Compound, Space group, System, expt., Method, Remark, Result
Tl3OAt, P63/mmc, -, -, PET-MAD-S 1.6 (machine-learned potential), -, elastic constant C44 10.31 GPa; Poisson's ratio (Hill average) 0.233; longitudinal speed of sound in a polycrystal 1.909 km/s; transverse speed of sound in a polycrystal 1.126 km/s; elastic Debye temperature 117.8 K
Ag3Hg2In3Te6Se2, P1, -, -, HISS, -, mean electron effective mass 0.08 m_e
Fe13Si2, C2/m, "(100) face, 11.3 Å thick", -, HSEsol, -, density of states within about 0.2 eV of the Fermi level 0.287 states/eV per atom; spin polarisation near the Fermi level -31.76 %; largest spin moment on one atom 3.104 μB
CsRbAg2HfSe4, P2, "neutral Hf on the Ag site (Hf_{Ag}) (site 2 of 2), supercell size: 36 atoms", -, GGA-PBEsol, "doubtful: the moment doesn't fit the electron count, so bands are partly filled on this k-mesh", net spin moment of the cell 0.807 μB; largest spin moment on one atom 0.172 μB
In2HfSe3, P21/m, "neutral Hf interstitial, 48-atom cell", -, DFT-LDA, doubtful, net spin moment of the cell 0.007 μB
La9In3C2, P-3m1, "neutral N interstitial, 28-atom cell", -, HSE, -, density of states within about 0.4 eV of the Fermi level 0.472 states/eV per atom
Co4PdSe8, I-4m2, "Zn substituting for Co (Zn_{Co}), 1/8 substitution", -, GGA-PBEsol, -, substitution energy 0.75 eV
HfSeHBr, -, "neutral Hf-site vacancy (V_{Hf}) in a sheet, supercell size: 36 atoms", -, HSE, doubtful, ionization energy 6.66 eV
La2Y2Ge2O, I4/mmm, -, -, r²SCAN, -, lattice constant a 4.572 Å; lattice constant c 16.36 Å; density 5.991 g/cm³; mean distance to the nearest neighbour 2.692 Å; shortest distance between two atoms 2.286 Å
ZrTiAs2, P-3m1, -, -, r²SCAN, -, density of states within about 0.2 eV of the Fermi level 0.396 states/eV per atom; shear modulus (Hill average) 74.84 GPa; Young's modulus (Hill average) 187.2 GPa; elastic constant C11 192.6 GPa; elastic constant C12 80.57 GPa; elastic constant C13 92.11 GPa
ZrHf2Se5S, Cm, -, -, HSE06+D3(BJ), doubtful: it includes the strain energy of another functional's geometry, energy of mixing from ZrHf2Se6 and ZrHf2S6 in the P-31m structure 1.643 meV/atom
Mg5In4Ga, P4/mmm, -, -, r²SCAN, -, density of states within about 0.4 eV of the Fermi level 0.345 states/eV per atom
RbTlZn2Sb2, P-3m1, "(11-20) face, 4.5 Å thick", -, GGA-PBEsol, -, electron affinity 2.95 eV
InSb, P42/mnm, "(101) surface, 12.0 Å film", -, GGA-PBEsol, -, surface energy 0.39 J/m2
VW7Mo4Pd4, I4mm, -, -, r²SCAN, -, formation energy 0.05 eV/atom
Cd3S2Te, P3m1, "(11-20) face, 10.7 Å thick", -, HSE, -, calculated band gap 1.94 eV
Ag4PdSn, C2, -, -, AM05, -, density of states within about 0.4 eV of the Fermi level 0.290 states/eV per atom
HfIn2, -, "film with its surfaces parallel to the (001) planes, approximately 13 Å thick, with Al on the outermost In sites", -, HSE, -, calculated band gap 0.00 eV
In6GaAlN8, Cm, "neutral In-site vacancy (V_{In}) (site 2 of 6), supercell size: 32 atoms", -, r2SCAN+D4, -, net spin moment of the cell 3 μB; largest spin moment on one atom 0.690 μB
Mg3RhCu2, P4/mmm, "(110) face, 11.1 Å thick", -, HISS, doubtful, density of states within about 0.2 eV of the Fermi level 0.346 states/eV per atom
ScFe4Ga, F-43m, "Co substituting for Fe (Co_{Fe}), 1/16 substitution", -, r²SCAN, -, substitution energy -0.38 eV
AgAlSSe, I212121, "Mg substituting for Al (Mg_{Al}), 1/8 substitution", -, HISS, -, calculated widest gap near the Fermi level 2.726 eV; calculated gap between filled and empty levels 0.000 eV; largest spin moment on one atom 0.142 μB
NbS2F2, P-1, "neutral Nb-site vacancy (V_{Nb}), supercell size: 30 atoms", -, rVV10, -, net spin moment of the cell 1 μB; largest spin moment on one atom 0.271 μB
Li3PS4, Pmn21, "N substituting for S (N_{S}) (site 2 of 3), 1/16 substitution", -, HSE, -, substitution energy 2.49 eV
Pt4S3Se5, Pm, "2D sheet, 2 layers thick", -, rVV10, doubtful, electron affinity 4.83 eV
LiAlSe2, Pna21, "(010) face, 16.5 Å thick", -, r²SCAN, -, surface energy 0.51 J/m2
Sn5Ge3Te4, Cm, -, -, DFT-LDA, -, calculated band gap 0.00 eV
vacancy-ordered double perovskite Rb2TeI6, P4/mnc, "neutral Rb vacancy, 36-atom cell", "undoped Rb2TeI6 (P4/mnc): optical gap 1.46 eV (300 K, diffuse reflectance)", DFT-LDA, -, calculated widest gap near the Fermi level 1.442 eV; calculated gap between filled and empty levels 0.000 eV
ZrV4IrGa2, I4/mmm, -, -, r2SCAN+rVV10, doubtful: it includes the strain energy of another functional's geometry, formation energy -0.19 eV/atom
V4Pt5Au, P4/mmm, -, -, GGA-PBEsol, -, density of states within about 0.2 eV of the Fermi level 0.685 states/eV per atom; shear modulus (Hill average) 109.2 GPa; Young's modulus (Hill average) 286.3 GPa; elastic constant C11 506.2 GPa; elastic constant C12 101.4 GPa; elastic constant C13 169.2 GPa
Sn4PtS10, P-3m1, "Sb substituting for S (Sb_{S}) (site 3 of 5), 1/30 substitution", -, r2SCAN+D3(BJ), "doubtful: the moment doesn't fit the electron count, so bands are partly filled on this k-mesh", net spin moment of the cell 0.750 μB; largest spin moment on one atom 0.215 μB
MgAl2Se4, R-3m, "2D sheet, 1L", -, HSE06+D3, -, calculated band gap 2.32 eV